ScGaAl2N4 (P-42m), +0.8% biaxial strain in the (001) plane by DFT (PBEsol) (remark: without LO-TO splitting) => highest optical phonon frequency at Γ 695 cm⁻¹
trigonal GaInAl₂O₆ (P3̄m1), -0.8% biaxial strain in the (0001) plane by DFT (PBE) => strain energy 1.743 meV/atom, mean in-plane normal stress in the tension-positive convention -3.112 GPa
cubic SnIn₂Li (Fm3̄m) by r2SCAN meta-GGA (remark: without LO-TO splitting) => highest optical phonon frequency at Γ 150 cm⁻¹
hexagonal In₃Ni₄Au (P6̄m2) by DFT (PBE) => N(E) within ~0.2 eV of E_F 0.977 states/eV per atom, DOS spin polarization near E_F -52.92 %, largest on-site spin moment 0.629 Bohr magnetons
orthorhombic PbGe₃O₈ (Immm) by DFT (PBEsol) => calculated band gap E_g 0.4 eV
NiMnCl₄, freestanding sheet by HSE06 hybrid DFT => electron affinity 4.0 eV
monoclinic Ru₂Cl₃Br₃ (Pm) by PBE+D3(BJ) (remark: doubtful) => N(E) within ~0.4 eV of E_F 0.582 states/eV per atom
Ti (Fm-3m) by WC => bulk modulus B_0 118 GPa [experiment: Ti (P63/mmc): bulk modulus = 105.1 GPa (isothermal)]
rock salt lanthanum monosulfide (Fm3̄m) by CHGNet 0.3.0 (machine-learned potential) (remark: without LO-TO splitting) => highest optical phonon frequency at Γ 172 cm⁻¹
monoclinic TaInAs₂Cl₂ (Pm) by PBE+D3(BJ) => ΔE_f -0.4 eV per atom
face-centered cubic silver by GFN1-xTB (tight binding) => mean atomic volume 19 Å³ per atom [experiment: volume = 16.87 Å³/atom (diffraction)]
monoclinic Al₈P₇As (Cm) by HSE06@PBE => calculated band gap E_g 1.2 eV
CsCl-type ZrCu, +1.6% uniaxial strain along [110], other dimensions held by r2SCAN meta-GGA => N(E) within ~0.2 eV of E_F 1.367 states/eV per atom, average electron speed at the Fermi level 2.966 10⁵ m/s, largest on-site spin moment 0.001 Bohr magnetons
cubic perovskite STO, +1.5% shear strain between [110] and [001] by DFT (PBEsol) => mean distance to the closest neighbouring atom 2.106 Å, shortest Sr–neighbor distance in the first coordination shell 2.740 Å, longest Sr–X distance (X = first-shell neighbor) 2.769 Å
trigonal NbTa₃C₄ (P3m1), on the lattice of Ta3NbN4 by r2SCAN meta-GGA => N(E) within ~0.2 eV of E_F 0.637 states/eV per atom
trigonal Zn₂SSe (P3m1) by DFT (PBE) => mean atomic volume 22 Å³ per atom